DFT results

| crystal | symmetry | case | measured | method | remark | result |
|---|---|---|---|---|---|---|
| AlGaMgO$_{4}$(11$\bar{2}$0) | R3m | d$_{slab}$ = 4.8 Å | - | BLYP | - | E$_{vac}$ − E$_{VBM}$ 6.16 eV |
| chalcopyrite AgGaS2 | I-42d | (110) surface, 8.2 Å film | - | GGA-PBE | - | E$_{vac}$ − E$_{VBM}$ 5.96 eV |
| Pb3SSeTe | Imm2 | - | - | GGA-PBE | - | lowest Γ-point phonon frequency excluding acoustic modes (imaginary reported as negative) -66.03 cm-1 |
| LaNiBN | P4/nmm | Zn substituting for Ni, 1 in 8 | - | SevenNet-0 (machine-learned potential) | - | energy of substitution 0.51 eV |
| tellurium(001) | Pm$\bar{3}$m | d$_{slab}$ = 12.8 Å | bulk Te (P3121): band gap = 0.32 eV (298 K) | GGA-PBE | - | theoretical E$_{gap}$ 0.00 eV |
| Mo$_{3}$CrN$_{4}$(11$\bar{2}$0) | P$\bar{6}$m2 | d$_{slab}$ = 5.6 Å | - | r²SCAN | doubtful | surface energy γ 2.39 J m-2 |
| NiCuO$_{4}$ | Imma | - | - | r²SCAN | doubtful | average DOS within approximately ±0.4 eV of the Fermi level 0.349 states/eV per atom; spin polarization near E$_{F}$ 79.81 % |
| NbSSe | R3m | two-dimensional (2D) nanosheet, 2 monolayers | - | rev-vdW-DF2 | - | average DOS within approximately ±0.2 eV of the Fermi level 0.934 states/eV per atom |
| ordered Hf$_{0.5}$Ti$_{0.5}$SeTe | P3m1 | P atom occupying a Te lattice site (PTe) (next to 3 Ti), 1/8 substitution | - | PBE+D3(BJ) | - | energy of substitution 0.89 eV |
| ordered Cd$_{0.5}$Zn$_{0.5}$Se(11$\bar{2}$0) | P3m1 | d$_{slab}$ = 8.4 Å | bulk Cd0.5Zn0.5Se (alloy, F-43m): band gap = 2.1 eV (experimental value quoted from Adachi's 2009 compilation) | PBE0@PBE | - | theoretical E$_{gap}$ 3.24 eV |
| B1 barium telluride | - | neutral missing Te atom (VTe), 32-atom simulation cell | - | GGA-PBE | - | average outward breathing displacement of the defect's nearest neighbours 0.065 angstrom; maximum change in position of a host atom 0.065 angstrom |
| ordered Cd$_{0.5}$Zn$_{0.5}$Te(11$\bar{2}$0) | R3m | d$_{slab}$ = 9.0 Å | - | HSE06+D3(BJ) | - | E$_{vac}$ − E$_{CBM}$ 3.51 eV |
| Ba2CaNBi | P4/mmm | - | - | PET-OMAD-S (machine-learned potential) | - | bulk modulus B 39 GPa |
| cadmium telluride(110) | - | d$_{slab}$ = 9.1 Å | - | SevenNet-l3i5 (machine-learned potential) | - | surface energy γ 0.17 J m-2 |
| ordered Sc$_{0.5}$Ga$_{0.5}$N | R$\bar{3}$m | Sn atom occupying a Ga lattice site (SnGa), 1/7 substitution | - | LAK | - | theoretical largest gap near E$_{F}$ 2.316 eV; theoretical E$_{gap}$ (HOMO-LUMO) 0.000 eV |
| niobium disulfide | P6$_{3}$mc | two-dimensional (2D) nanosheet, 3 monolayers | - | PBE+D3(BJ) | - | average DOS within approximately ±0.2 eV of the Fermi level 0.578 states/eV per atom |